Simulation summary

With spin-polarised G0W0 from HSE06 (with r2SCAN+U's spin-orbit coupling added), we obtain for monoclinic vanadium dioxide (P2<sub>1</sub>/c, monoclinic) a splitting of the conduction edge between the spins by G0W0 from HSE06 with spin-orbit coupling of 0.72 eV, a band gap by G0W0 from HSE06 with spin-orbit coupling of 1.86 eV and a margin from the conduction edge up to the lowest empty d level by G0W0 from HSE06 with spin-orbit coupling of 0.00 eV.
With r²SCAN, we obtain for Ca6Au5 (Immm) an energy of formation of -0.75 eV per atom.
Calculations on rhombohedral BaAl<sub>2</sub>O(BO<sub>3</sub>)<sub>2</sub> (R32, rhombohedral) with HSE yield a computed band gap of 6.39 eV. In the lab, it shows an optical gap of 6.19 eV.
With r²SCAN, we obtain for cubic Sc<sub>2</sub>RuAu (Fm-3m, cubic) a shear modulus of 33 GPa and a Young's modulus of 90 GPa.